First-principles data

With PW91, we obtain for the (001) surface of SiS2 (space group Pa-3) (8.5 Å film) (remark: doubtful: the cells may differ in a second way, such as a distortion that only some of them made, so their differences needn't come from the stated change) an ionization potential of 5.18 eV. With DFT (LDA), we obtain for rock salt SrO(110) surface (space group Fm-3m, no. 225) (3.6 Å thin film) an ionization potential of 3.55 eV. With DFT-PBE, we obtain for NaMo3Se3(0001) surface (space group P63/m, no. 176) (9.0 Å thin film) an ionization potential of 4.47 eV. Calculations on the (11-20) surface of ScZnInO4 (space group R3m) (5.1 Å film) with DFT-PBE yield an ionization potential of 5.10 eV. With RPBE, we obtain for the (110) surface of chalcopyrite CuGaSe2 (space group I-42d) (4.0 Å film) an ionization potential of 5.48 eV. Calculations on α-quartz SiO2(0001) surface (space group P3221, no. 154) (11.0 Å thin film) with DFT (LDA) yield an ionization potential of 8.64 eV. As measured, SiO2 (amorphous) has an ionisation energy of 9.4 eV. Calculations on ordered CdSe0.5Te0.5(11-20) surface (space group P3m1, no. 156) (8.9 Å thin film) with DFT-PBE yield an ionization potential of 5.35 eV. Calculations on a sheet of γ-InSe (space group R3m) (2 layers) with PBEsol+D3(BJ) yield an ionization potential of 5.47 eV. Calculations on Ga3PAs2(100) surface (space group I-4m2, no. 119) (7.9 Å thin film) with HSE06@PBE yield an ionization potential of 5.43 eV. With DFT-PBEsol, we obtain for ordered Si1.5Ge0.5C(100) surface (space group Imm2, no. 44) (9.6 Å thin film) an ionization potential of 5.31 eV. With RPBE, we obtain for the (010) surface of Ge3SSeTe (space group Cm) (8.0 Å film) an ionization potential of 4.88 eV. With PBEsol+D3(BJ), we obtain for the (001) surface of LiH (space group Fm-3m) (10.1 Å film) an ionization potential of 3.86 eV. With HSE06@PBE, we obtain for orthorhombic CsAgCl2(001) surface (8.7 Å thin film) an ionization potential of 6.65 eV. Calculations on a sheet of NiClI (space group R3m) (1 layer) with MS2 (remark: doubtful) yield an ionization potential of 5.22 eV. Calculations on Cs2PtC2(11-20) surface (space group P-3m1, no. 164) (8.6 Å thin film) with HSE06@PBE yield an ionization potential of 2.81 eV. Calculations on Li3LaCSe(11-20) surface (space group P3m1, no. 156) (6.1 Å thin film) with HSE06@PBE yield an ionization potential of 3.51 eV. With DFT-r2SCAN, we obtain for Ta2O5(100) surface (space group Pmmn, no. 59) (9.7 Å thin film) an ionization potential of 6.44 eV. Calculations on 2H-AlP(10-10) surface (6.7 Å thin film) with DFT-PBEsol yield an ionization potential of 5.77 eV. With DFT (LDA), we obtain for a 2D sheet of Bi2Te3 (space group R-3m, no. 166) (layer number N = 1) an ionization potential of 5.40 eV. Experiment gives Bi2Te3 (R-3m) an ionisation energy of 5.3 eV (photoemission threshold). Calculations on the (110) surface of BeTe (space group F-43m) (9.9 Å film) with HSE06@PBE yield an ionization potential of 5.62 eV. Calculations on GaBP2(11-20) surface (space group P3m1, no. 156) (7.0 Å thin film) with DFT-PBEsol yield an ionization potential of 5.18 eV. Calculations on a (11-20) film of MgZn4S5 (about 8 Å thick (on the ordered crystal's own axes)) with HSE06@PBE yield an ionization potential of 7.00 eV. Calculations on KCl(001) surface (12.5 Å thin film) with PBE+D3 yield an ionization potential of 6.26 eV. Experimentally, KCl (Fm-3m) has an ionisation energy of 8.6 eV (slow-electron absorption). Calculations on Cl substituting for I (2-fold site) in a sheet of TeI (1 in 16) with PBEsol+D3 yield an ionization potential of 5.36 eV. Calculations on the (110) surface of SiCO4 (space group C2221) (13.5 Å film) with RPBE yield an ionization potential of 8.06 eV. Calculations on a 2D sheet of MgSn3O4 (space group Pmm2, no. 25) (2-layer stack) with PBE+D2 (remark: doubtful) yield an ionization potential of 4.75 eV. Calculations on In2NP(11-20) surface (space group P3m1, no. 156) (5.8 Å thin film) with WC yield an ionization potential of 5.17 eV. With DFT-PBE, we obtain for monoclinic Li2ZrO3(010) surface (space group C2/c, no. 15) (9.1 Å thin film) an ionization potential of 5.45 eV. Calculations on the (0001) surface of beta-Si3N4 (space group P63/m) (5.8 Å film) with PBE+D3 yield an ionization potential of 6.18 eV. Calculations on a 2D sheet of NaAgBi2Cl8 with DFT-PBEsol yield an ionization potential of 6.26 eV. With DFT (LDA), we obtain for a 2D sheet of ordered SnSe0.5S1.5 an ionization potential of 6.56 eV. With DFT-HSE06, we obtain for ordered K0.5Rb0.5Au(110) surface (space group Fm-3m, no. 225) (8.7 Å thin film) an ionization potential of 3.68 eV.